CdZn₅S₃Se₃ in No. 156 | MACE-MPA-0 (machine-learned potential) | formation energy per atom -0.73 eV/atom
chalcopyrite magnesium silicon nitride in No. 122, uniaxial strain ∥ [001]: -1.6% | DFT-HSE06 (remark: doubtful: it includes the strain energy of another functional's geometry) | E_strain -0.343 meV/atom
ordered PbS₀.₇₅Se₀.₂₅ in No. 166, (0001)-plane biaxial strain: -3% | DFT-HSE06 (remark: doubtful: so small a gap may close between the k-points) | computed electronic band gap 0.07 eV
wurtzite cadmium(II) sulfide | PET-OMAD-S+D3(BJ) (machine-learned potential) | volume 24.0 Å3/atom; vs observed: volume = 25.12 Å³/atom (diffraction)
antifluorite lithium sulphide, ε_biax = +2% in the (001) plane, all other strains zero | DFT-PBEsol | static k value 7.9
WMoSe4 in P-6m2, +1.2% biaxial strain in the (0001) plane | PBE+D3(BJ) | cell parameter a 3.319 angstrom | cell length c 12.70 angstrom | volumetric mass density 8.166 g/cm3 | average nearest-neighbor distance 2.540 angstrom | shortest W–X distance (X in the first shell) 2.543 angstrom | longest W bond length in the first coordination shell 2.543 angstrom
HfSSe in No. 156, +1.5% [11̄00]/[112̄0] shear strain | DFT (LDA) (remark: without LO-TO splitting) | highest-frequency Γ mode without LO–TO splitting 311 cm-1
Cu2FeSiTe4 in Fmm2, +1.6% biaxial strain in the (001) plane | DFT-PBEsol | magnetization M 0.00 μ_B/atom
Li₂GaAlO₄ in No. 12 | DFT-PBEsol | formation energy per atom -2.41 eV/atom
WCrO₆ in No. 6 | LDA+U | CBM effective mass 1.12 m_0
RuCoAl₂ in No. 123 | DFT-r2SCAN | near-Fermi-level density of states (DOS, window half-width ≈ 0.2 eV) 0.484 states/eV per atom | mean Fermi velocity ⟨vF⟩ 4.452 10⁵ m/s
GeSiO4 in C2 | DFT (LDA) (remark: doubtful) | hole effective mass (harmonic mean over directions) 3.103 m_0
CoCuAl₂ in No. 67, (001)-plane biaxial strain: +3% | PET-OMAD-S (machine-learned potential) | volume 12.7 Å3/atom
HfWCSn in No. 160 | DFT-PBEsol | volumetric mass density 12.96 g/cm3 | average nearest-neighbor distance 2.357 angstrom | cell parameter a 3.224 angstrom | cell length c 21.05 angstrom | average distance from the Sn site to its 6 nearest neighbors 3.016 angstrom
Pb₃HfTi₂O₉ in No. 65, P = 6 GPa | DFT-r2SCAN | CBM effective mass 0.76 m_0
TaRu₃N₄ in No. 164 | PET-OMat-S (machine-learned potential) | formation energy per atom 0.25 eV/atom
Mo2RhPt in Pmm2, +0.8% biaxial strain in the (100) plane | DFT-PBEsol | cell parameter a 2.747 angstrom | unit-cell parameter b 4.457 angstrom | cell length c 4.819 angstrom | volumetric mass density 13.79 g/cm3 | average nearest-neighbor distance 2.738 angstrom | shortest Mo–X distance (X in the first shell) 2.736 angstrom
ThGeO4 in I41/a | DFT-PBEsol (remark: without LO-TO splitting) | highest-frequency Γ mode without LO–TO splitting 748 cm-1
Sn₂Si₄C₃Ge₃ in No. 156, (0001)-plane biaxial strain: +2.4% | rev-vdW-DF2 | computed electronic band gap 0.00 eV
AlInO3 in R3c | DFT-PBEsol | volumetric mass density 6.171 g/cm3 | average nearest-neighbor distance 1.935 angstrom | cell parameter a 5.151 angstrom | cell length c 13.34 angstrom | average distance from the Al site to its 6 nearest neighbors 1.939 angstrom
NaSbTe2 in R-3m | HSE06@PBE | computed lowest direct bandgap 1.493 eV; vs observed: NaSbTe2 (alloy, Fm-3m): band gap = 0.47 eV
ordered In₀.₂₅Al₀.₇₅N in No. 8 | DFT-PBEsol | shortest N–X distance (X in the first shell) 1.860 angstrom | longest N bond length in the first coordination shell 2.120 angstrom
ScSi₃ in No. 221 | optB86b-vdW | volume 15.6 Å3/atom
Zn₂TiSnO₆ in No. 146, under uniaxial strain of +1.5% in the [0001] direction, other dimensions fixed | DFT-PBEsol | average nearest-neighbor distance 1.959 angstrom | shortest Zn–X distance (X in the first shell) 1.971 angstrom | longest Zn bond length in the first coordination shell 2.239 angstrom